Simulation summary

Within PET-OMAD-S (machine-learned potential), YSc5N6 (C2/m) is found to have a Voigt–Reuss–Hill shear modulus of 150.6 GPa and an E_Hill of 358.2 GPa.
The (010) face of SiO2 (Cc) (d_slab = 8.8 Å) was studied in GGA-PBE, where its mean NN distance equals 1.581 Å, its film thickness (nucleus to nucleus) equals 7.664 Å and its closest atom–atom distance equals 1.539 Å.
Hf2TiS6 (P-1) was studied in vdW-DF-cx, where its cell volume per atom equals 20 Å^3/atom.
Within GGA-PBE, indium at the zinc position (site 2 of 2) in HgZnSe2 (P3m1) (1 of 8 replaced) is found to have a length of lattice vector a of 4.270 Å, a unit cell dimension c of 14.09 Å, a ⟨d⟩ from the doped site to its 4 NNs of 2.695 Å and a per-atom volume change ΔV/V0 of 2.483 %.
Within GGA-PBEsol, vanadium at the tantalum position (site 2 of 2) in TaSiC2 (P3m1) (dopant: V, 12.5%) is found to have a length of lattice vector a of 3.187 Å, a unit cell dimension c of 10.86 Å, a ⟨d⟩ from the doped site to its 4 NNs of 1.947 Å and a per-atom volume change ΔV/V0 of -1.511 %.
Within SCAN, Nb5VN6 (P-6) is found to have an average DOS within approximately ±0.4 eV of the Fermi level of 0.209 states/eV per atom.
An atomically thin sheet of C (R-3m) (1 ML) was studied in HSE (remark: doubtful), where its work function Φ equals 4.3 eV. In experiments on C (graphene monolayer, P63/mmc), the work function is 4.4 eV (monolayer, UPS).
The (001) surface of GdGaO3 (C2/m) (11.6 Å film) was studied in GGA-PBEsol, where its maximum spin magnetic moment on a single atom equals 6.746 μ_B.
TlInAl2Br8 (P-1) was studied in revPBE, where its calculated band gap equals 2.4 eV.
YIr2Si2 (I4/mmm) was studied in PET-OMat-S (machine-learned potential), where its E_form equals -1.1 eV atom⁻¹.
IrGa3 (P42/mnm) was studied in SCAN, where its average DOS within approximately ±0.4 eV of the Fermi level equals 0.123 states/eV per atom.
The (11-20) face of Si2CGe (R3m) (d_slab = 6.9 Å) was studied in LDA, where its work function Φ equals 4.6 eV.
Neutral germanium on the titanium site in ZrTiGe2Si2 (F222) (36-atom supercell, elemental reference states) was studied in PET-OMAD-S (machine-learned potential), where its formation enthalpy equals 3.3 eV.
Within r²SCAN, wurtzite SiC is found to have a Voigt–Reuss–Hill shear modulus of 202.4 GPa, an E_Hill of 468.4 GPa, a ν_VRH of 0.157, a longitudinal wave speed cL in a polycrystal of 12.43 km/s, a polycrystalline transverse sound velocity of 7.924 km/s and a θD from the mean sound velocity of 1191 K. Experiment gives SiC (phase not stated) a Poisson's ratio of 0.19 (298 K), a longitudinal speed of sound of 12200 m/s (ceramic, ultrasonic pulse-echo), a transverse speed of sound of 7700 m/s (ceramic, hot-pressed) and a Debye temperature of 1200 K (298 K). Experiment gives SiC (α, P63mc) a shear modulus of 191 GPa (ceramic, extrapolated to zero porosity) and a Young's modulus of 480 GPa (ceramic, hot-pressed).
An atomically thin sheet of CuSnO2 (P4mm) (2 monolayers) was studied in PBE+D3 (remark: doubtful), where its work function Φ equals 5.2 eV.
Carbon at the nitrogen position in TiN (I4/mmm) (doped with 12.5% carbon and biaxially strained by -0.75% in the (001) plane) was studied in GGA-PBEsol, where its average DOS within approximately ±0.4 eV of the Fermi level equals 0.370 states/eV per atom.
The (11-20) face of SnSi2Ge3 (P3m1) (4.1 Å layer with hydrogen surface passivation) was studied in LDA (remark: doubtful: it includes the strain energy of another functional's geometry), where its surface energy γ relative to the bulk crystal and gas-phase H2 equals 0.070 J/m^2.
Within GGA-PBE, the (110) face of SnSiC2 (I-42d) (d_slab = 10.1 Å) is found to have a γ_surf of 2.3 J/m^2.
Within SevenNet-0 (machine-learned potential), InAlSbBi (R3m) is found to have a Voigt–Reuss–Hill shear modulus of 11.56 GPa, an E_Hill of 31.30 GPa, an elastic stiffness coefficient c11 of 54.64 GPa, an elastic stiffness coefficient c12 of 28.91 GPa, an elastic stiffness coefficient c13 of 25.94 GPa and an elastic stiffness coefficient c33 of 51.36 GPa.
Within GGA-PBEsol, a (010)-oriented film of KO3Cl (with a thickness of about 11 Å) is found to have a length of lattice vector a of 4.632 Å, a cell parameter along the b axis of 7.024 Å, a mean NN distance of 1.739 Å and a thickness d from the bottommost to the topmost atom of 10.62 Å.
Within GGA-PBE, a neutral Hf-on-Zr antisite in HfZrO4 (Pc) (24-atom cell) is found to have a calculated largest gap near EF of 4.166 eV and a calculated HOMO-LUMO energy gap ΔEHL of 4.166 eV.
Pb2LaNbS6 (Pmm2) was studied in GGA-PBEsol (remark: doubtful: the gap is so narrow that the bands may be inverted), where its hole effective mass (harmonic mean over directions) equals 0.865 m₀.
tetragonal SnO was studied in LDA (remark: doubtful: the gap is so narrow that the bands may be crossed or inverted), where its calculated Eg (direct) equals 1.805 eV. When it is measured, the smallest direct gap is 2.27 eV.
Within AM05, selenium at the iodine position in Th2SbO2I (P4mm) (1 of 4 replaced) (remark: doubtful: it includes the strain energy of another functional's geometry) is found to have an energy of substitution of -0.6 eV.
Within GGA-PBEsol, Ag2CaNI (P4/mmm) (remark: doubtful) is found to have a cell volume per atom of 20 Å^3/atom.
Within PET-OMat-S (machine-learned potential), double perovskite Ba2ZnMoO6 is found to have a cell volume per atom of 14 Å^3/atom.
An atomically thin sheet of In2SeS (R3m) (4 monolayers) was studied in LDA, where its calculated band gap equals 0.6 eV.
Within r²SCAN, the (11-20) surface of YTeCl (P63mc) (6.4 Å film) is found to have a valence band maximum below the vacuum level of 5.2 eV.
Within GGA-PBE, neutral silver on the magnesium site in LiMg3Ag4 (Im-3m) (32-atom host supercell) is found to have a mean radial shift ⟨Δr⟩ of the defect's first neighbours (negative if inward) of 0.020 Å and a max. displacement of host atoms of 0.043 Å.
The (001) face of bcc K (d_slab = 13.0 Å) was studied in r²SCAN (remark: doubtful), where its mean NN distance equals 4.596 Å, its film thickness (nucleus to nucleus) equals 10.48 Å and its closest atom–atom distance equals 4.575 Å.
Within PW91, Ti3SiO8 (C222) (remark: doubtful) is found to have an electron band mass of 0.83 m₀.
Within GGA-PBE, the (11-20) face of EuGe2 (P6/mmm) (d_slab = 4.4 Å) is found to have a mean NN distance of 2.802 Å, a film thickness (nucleus to nucleus) of 2.243 Å and a closest atom–atom distance of 2.569 Å.